Computed values

crystal, space group, system, functional, remark, result, experiment
CdZn2S3, Imm2, "neutral Zn-on-Cd antisite, 30-atom cell, from the pure elements", r²SCAN, -, defect formation enthalpy ΔH_f -0.28 eV, -
AgAl3As2Te2, P-4m2, "S substituting for Te, 1 in 8", HISS, -, calculated largest gap near E_F 1.733 eV; calculated energy of the lowest unoccupied state relative to the highest occupied state 1.733 eV, -
rock-salt ScSe, -, "Te on the Se site, substitution level 1/16", GGA-PBEsol, -, D(E) averaged from about 0.4 eV below to about 0.4 eV above E_F 0.614 states/eV per atom, -
HgZnSe₂, I4̄2d, "(110) facet, 4.2 Å thick film", GGA-PBEsol, -, surface energy γ 0.24 J m⁻², -
Tl₂ZrF₆, P3̄m1, -, GGA-PBEsol, -, calculated bandgap energy 4.79 eV, -
Hf₄PtPd, P4/mmm, "Ti on the Hf site (next to 9 Hf, 1 Pd and 4 Pt), doped with 12.5% titanium", v2-sregTM, -, D(E) averaged from about 0.4 eV below to about 0.4 eV above E_F 0.636 states/eV per atom, -
CuIn₃As₂Se₂, P4̄m2, -, GGA-PBEsol, -, calculated energy of the lowest unoccupied state relative to the highest occupied state 0.000 eV, -
MAX-phase Ti₂CGe, -, "neutral interstitial C, 32-atom simulation cell", r²SCAN, -, D(E) averaged from about 0.4 eV below to about 0.4 eV above E_F 0.385 states/eV per atom, -
BaPbI, R3̄m, -, SevenNet-l3i5+D3(BJ) (machine-learned potential), -, elastic constant C44 4.05 GPa; Poisson's ratio ν_H in the Hill approximation 0.385, -
Sn5S8Se2, P-3m1, -, HSE06+D3(BJ), -, calculated largest gap near E_F 1.586 eV; calculated energy of the lowest unoccupied state relative to the highest occupied state 1.586 eV, "SnS1.6Se0.4 (alloy, P-3m1): optical gap = 1.9 eV (300 K, piezoreflectance)"
Ti₂GeO₆, P4₂/mnm, "(001) facet, 8.8 Å thick film", TASK, -, valence band maximum below the vacuum level 6.69 eV, -
Sr₂AuZn₄Al₃, P4̄m2, -, r²SCAN, -, D(E) averaged from about 0.4 eV below to about 0.4 eV above E_F 0.403 states/eV per atom, -
Y₃AgIn₅, P31m, "neutral In vacancy defect (12-fold site), 27-atom simulation cell", HSEsol, -, D(E) averaged from about 0.4 eV below to about 0.4 eV above E_F 0.351 states/eV per atom, -
AuAsTe, C2/m, "(100) facet, 11.5 Å thick film", SCAN+rVV10, doubtful, E_vac − E_F 4.50 eV, -
Nb2CoIrPb2, P-4m2, -, SevenNet-0 (machine-learned potential), -, incompressibility 142 GPa, -
YbFe₂Ge₂, I4/mmm, "(100) facet, 7.7 Å thick film", SevenNet-l3i5 (machine-learned potential), -, surface energy γ 1.10 J m⁻², -
Sc₄Sb₂PS, P2/m, -, LDA, -, D(E) averaged from about 0.4 eV below to about 0.4 eV above E_F 0.373 states/eV per atom, -
LiAg₂ScBi₂, C2/m, -, LDA, doubtful: it includes the strain energy of another functional's geometry, ΔH_mix relative to Li₃ScBi₂ (P3̄m1) and Ag₃ScBi₂ (P3̄m1) -17.95 meV per atom, -
Ni2AgAl3, P3m1, -, GGA-PBEsol, -, atomic volume 13.7 Å³/atom, -
AuGaSe2, Pna21, -, HSE06, -, E_f -0.44 eV atom⁻¹, -
MgMn₂O₈, P3̄m1, "two-dimensional structure, layer count 2", mTASK, -, valence band maximum below the vacuum level 8.86 eV, -
ThSe2Cl2, C2/m, "sheet, 1 layer", HSE12, -, calculated lowest direct bandgap 3.304 eV, -
HfTiGa₄Al₆, I4̄2m, -, HSE06, -, calculated bandgap energy 0.00 eV, -
La₂Ni₄GeSi₃, P4̄m2, "neutral Si vacancy defect (5-fold site), 30-atom simulation cell", HSE06, -, D(E) averaged from about 0.4 eV below to about 0.4 eV above E_F 0.411 states/eV per atom, -
Ti5CuAl4, P4/mmm, "(101) surface, 11.1 Å film", GGA-PBEsol, -, surface energy γ 2.24 J m⁻², -
Fe₅NiAl₆, Cmmm, "(010) facet, 6.0 Å thick film", MS-PBEl, -, magnetic moment per atom 0.79 μ_B/atom, -
Au8Ag3Al2, Cmmm, "Si substituting for Al, 1 in 4", HSE06, -, D(E) averaged from about 0.4 eV below to about 0.4 eV above E_F 0.263 states/eV per atom, -
In₂S₃, Pbam, "P on the S site (site 2 of 3), substitution level 1/24", HSE06+D3(BJ), -, calculated largest gap near E_F 1.207 eV; calculated energy of the lowest unoccupied state relative to the highest occupied state 1.207 eV; total spin moment m_s of the cell 1 μB; maximum spin magnetic moment on a single atom 0.463 μB, "undoped In2S3 (β, I41/amd): band gap = 2.1 eV (indirect)"
Ga₃AlPAs₃, P3m1, "(112̄0) facet, 5.9 Å thick film", r2SCAN+D4, -, calculated bandgap energy 1.20 eV, -
Ag₂CdSnS₄, Pmn2₁, "Si on the Sn site, substitution level 1/4", r²SCAN, -, unit-cell edge length a 7.950 angstrom; cell parameter along the b axis 7.168 angstrom; c-axis lattice parameter 6.733 angstrom; mean distance between the dopant and its 4 nearest neighbours 2.146 angstrom; ΔV/V (per-atom volumes) -2.488 %, -
ZrPtCuAl, F4̄3m, "(110) facet, 4.5 Å thick film", r²SCAN, -, surface energy γ 1.68 J m⁻², -
NbSe2, P63/mmc, "Cu substituting for Nb (site 2 of 2), 1 in 12", mBEEF, doubtful: it includes the strain energy of another functional's geometry, substitution energy E_sub 3.87 eV, -